Simulation summary

At the DFT (r2SCAN) level, a silicon-for-carbon substitution (next to 5 Hf and 1 Mo) in triclinic Hf3MoC4 [P-1, triclinic] (1 in 16) shows an electronic density of states near the Fermi level (within about 0.4 eV) of 0.326 states/eV per atom.
According to PET-OMat-S (machine-learned potential), monoclinic W3Ta2NbPt6 [C2/m, monoclinic] has a G_VRH of 126.8 GPa, a Hill Young's modulus EH of 326.4 GPa, a max. Γ phonon freq. (computed cell) of 219.5 cm^-1, a mixing enthalpy with respect to Cmmm WNbPt2 and Cmmm WTaPt2 of -1.080 meV/atom, a Poisson's ratio νH in the Hill approximation of 0.287 and a polycrystalline P-wave velocity of 4.747 km s⁻¹.
At the DFT (r2SCAN) level, rhombohedral YScN2 [R-3m, rhombohedral] shows a V/N of 13.0 Å³/atom.
At the hybrid DFT (HSE06) level, V2NbMoTe8 [Pmm2] (remark: doubtful: the cells may be in different spin or electronic states, so their differences needn't come from the stated change) shows a magnetic moment of 0.27 μB/atom.
At the DFT (r2SCAN) level, the orthorhombic magnesium ditelluride(010) surface [Pnnm, orthorhombic] (10.6 Å film) shows an ionization energy of 4.95 eV.
According to DFT (r2SCAN), orthorhombic BaAg2In2 [Cmme, orthorhombic] has an a-axis length of 6.803 angstrom, a unit cell dimension b of 6.843 angstrom and a unit-cell edge length c of 11.61 angstrom.
At the r²SCAN+SOC level, a neutral Ir vacancy in Ir2PdSi2 [P4/mbm] (40-atom cell) shows an electronic density of states near the Fermi level (within about 0.4 eV) of 0.332 states/eV per atom.
According to DFT (PBEsol), orthorhombic Y4CSb2 [Fmmm, orthorhombic] has a V/N of 24.8 Å³/atom.
At the hybrid DFT (HSE06) level, WCr4Al [F-43m] shows an electronic density of states near the Fermi level (within about 0.4 eV) of 0.386 states/eV per atom.
At the r²SCAN+D3(BJ) level, monoclinic As3PSe6 [Cm, monoclinic] shows an effective mass of electrons of 0.17 m_e.
According to MN15-L, a neutral Pt vacancy in RuPtO4 [I41md] (24-atom cell) has an electronic density of states near the Fermi level (within about 0.4 eV) of 0.494 states/eV per atom.
According to r²SCAN+SOC, a neutral aluminum monovacancy (site 2 of 4) in monoclinic Sc3HfAl8 [Cm, monoclinic] (36-atom cell, from the pure elements) (remark: doubtful: it includes the strain energy of another functional's geometry) has a ΔEf of 2.26 eV.
At the HSE12s level, the trigonal IrCo4Ni3(11-20) surface [P3m1, trigonal] (3.8 Å film) (remark: doubtful: it includes the strain energy of another functional's geometry) shows a surface energy per unit area of 1.64 J m-2.
According to DFT (PBEsol), a neutral N vacancy (site 2 of 2) in TaWN [P31m] (27-atom cell, from the pure elements) has a ΔEf of 2.26 eV.
At the r²SCAN+D3(BJ)-ATM level, neutral nitrogen in an interstitial position in trigonal Zr6RhAs2 [P31m, trigonal] (27-atom cell) shows an electronic density of states near the Fermi level (within about 0.4 eV) of 0.615 states/eV per atom.
At the DFT (r2SCAN) level, the (110) surface of IrNi3B2 [C2/m] (10.1 Å film) shows an electronic density of states near the Fermi level (within about 0.2 eV) of 0.617 states/eV per atom.
According to hybrid DFT (HSE06), CuPtBiS3 [P212121] has a V/N of 20.6 Å³/atom. Experimentally, it has a volume of 20.32 Å³/atom (diffraction).
According to PET-OMat-S (machine-learned potential), a bromine-for-iodine substitution (site 2 of 2) in a sheet of Bi2STeI2 (1 in 12) has an energy of substitution of -0.38 eV.
At the hybrid DFT (HSE06) level, the tetragonal Cs2MgI4(100) surface [I4/mmm, tetragonal] (5.8 Å film) shows a nearest-neighbor distance averaged over all atoms of 3.118 angstrom, a slab thickness d between the centres of the outermost atoms of 4.396 angstrom and a shortest interatomic distance of 2.794 angstrom.
At the hybrid DFT (HSE06) level, the (010) surface of Ag3BrI2 [Imm2] (6.7 Å film) (remark: doubtful) shows a surface energy per unit area of 0.09 J m-2.
According to DFT (PBEsol), triclinic Bi4Y3InO12 [P1, triclinic] has an energy at which optical absorption first reaches 10 per micrometre of 3.255 eV, a reflectivity at 589 nm of 20.35 %, an index of refraction n for 589 nm light of 2.644, a k (589 nm) of 0.000, an index of refraction n for 193 nm light of 2.122 and a k (193 nm) of 1.584.
At the hybrid DFT (HSE06) level, a neutral Si-on-Al antisite in CaIrAl4Si2 [P4/mmm] (32-atom cell, from the pure elements) (remark: doubtful: it includes the strain energy of another functional's geometry) shows a ΔEf of 0.70 eV.
According to HSE12, a freestanding sheet of monoclinic InRhF6 [C2/m, monoclinic] (3 layers) has an E_vac − E_CBM of 4.79 eV.
According to DFT (r2SCAN), a (10-10) film of IrPt2 (about 12 Å thick ({211} on the underlying cubic axes)) has an electronic density of states near the Fermi level (within about 0.2 eV) of 1.411 states/eV per atom.